NbAs (niobium monoarsenide) (I4$_{1}$md) by PET-MAD-S 1.6 (machine-learned potential) → bulk elastic modulus 155 GPa [experiment: bulk modulus = 180 GPa (tetragonal, high-pressure XRD)]
Cs2Zn2AsP (P-6m2), 1 + 1 superlattice by r2SCAN meta-GGA → bulk elastic modulus 36 GPa
zinc-blende mercuric selenide (F$\bar{4}$3m) by vdW-DF3-opt2 → bulk elastic modulus 47 GPa [experiment: bulk modulus = 53.8 GPa]
HfZrB (P2/m), 1 + 1 superlattice by MACE-MPA-0 (machine-learned potential) → bulk elastic modulus 133 GPa
Fe$_{2}$Co$_{2}$PtNi (P6mm), (1,1) superlattice by EAM (force field) → bulk elastic modulus 195 GPa
CsRbAg$_{2}$Cd$_{2}$Se$_{4}$ (P$\bar{4}$m2), (1,1) superlattice by MACE-MPA-0+D3(BJ) (machine-learned potential) → bulk elastic modulus 26 GPa
Cr2Ga (I4/mmm) by r2SCAN meta-GGA → bulk elastic modulus 209 GPa
Ti2Co2SiGe (P21/m), 2 + 2 superlattice by PET-OMat-S (machine-learned potential) → bulk elastic modulus 167 GPa
Ni$_{2}$MnFe (P4/mmm), (1,1) superlattice by DFT (PBEsol) (remark: not the ground state) → bulk elastic modulus 205 GPa
ScCuSi (P6$_{3}$/mmc) by SevenNet-0 (machine-learned potential) → bulk elastic modulus 99 GPa
CrFeIr$_{6}$ (Pmma), (2,2) superlattice by SevenNet-0 (machine-learned potential) (remark: not the ground state) → bulk elastic modulus 316 GPa
Ba$_{2}$Mg$_{2}$BiSbH$_{2}$ (P2$_{1}$/m), (2,2) superlattice by PET-OMat-S (machine-learned potential) → bulk elastic modulus 28 GPa
Pb$_{2}$SeS (P4/mmm), (1,1) superlattice by DFT-LDA → bulk elastic modulus 62 GPa
HfTiGe4 (Amm2) by PET-MAD-S 1.6 (machine-learned potential) → bulk elastic modulus 106 GPa
MoWB (P4/mbm), 1 + 1 superlattice by DFT (PBEsol) → bulk elastic modulus 329 GPa
Rb$_{2}$CaMgSb$_{2}$ (P$\bar{4}$m2) by r2SCAN meta-GGA → bulk elastic modulus 22 GPa
Ir4Co3Ni3 (Pmmn), 2 + 2 superlattice by PET-OMat-S (machine-learned potential) → bulk elastic modulus 212 GPa
TiMoCu (P4/nmm) by EAM (force field) → bulk elastic modulus 141 GPa
Pt$_{4}$CoNi (P4/mmm), (1,1) superlattice by DFT-LDA → bulk elastic modulus 279 GPa
MnFe$_{3}$Co$_{3}$Pt (Pmm2), (1,1) superlattice by MACE-MPA-0 (machine-learned potential) → bulk elastic modulus 174 GPa
CuHg$_{2}$GaSe$_{2}$S$_{2}$ (Cm), (2,2) superlattice by SevenNet-0 (machine-learned potential) → bulk elastic modulus 52 GPa
PdCu$_{4}$Au$_{2}$ (P$\bar{4}$m2) by PET-MAD-S 1.6 (machine-learned potential) → bulk elastic modulus 128 GPa
CdNiSn$_{2}$N$_{4}$ (I$\bar{4}$), (1,1) superlattice by SevenNet-l3i5 (machine-learned potential) → bulk elastic modulus 129 GPa
FeCoRuGe (P3m1), (3,3) superlattice by r2SCAN meta-GGA → bulk elastic modulus 225 GPa
La$_{2}$Pd$_{2}$Ga$_{4}$SiGe (Pmn2$_{1}$), (2,2) superlattice by SevenNet-0 (machine-learned potential) → bulk elastic modulus 87 GPa
NbCuNi (Imma), (1,1) superlattice by SevenNet-l3i5 (machine-learned potential) → bulk elastic modulus 183 GPa
W2Co5Ir5 (Pmma), 2 + 2 superlattice by SevenNet-0 (machine-learned potential) → bulk elastic modulus 255 GPa
MoAs (molybdenum monoarsenide) (I4$_{1}$md) by HSE06 hybrid DFT → bulk elastic modulus 213 GPa
Zr$_{8}$Co$_{2}$IrPt (P42$_{1}$2), (2,2) superlattice by PET-OMat-S (machine-learned potential) → bulk elastic modulus 121 GPa
TiNbAl$_{2}$ (P4/mmm), (3,3) superlattice by DFT (PBEsol) → bulk elastic modulus 138 GPa
Zr4SiGe (P4/mbm), 2 + 2 superlattice by DFT (PBEsol) → bulk elastic modulus 132 GPa
hcp gold by DFT-LDA → bulk elastic modulus 174 GPa [experiment: Au (fcc, Fm-3m): bulk modulus = 180 GPa]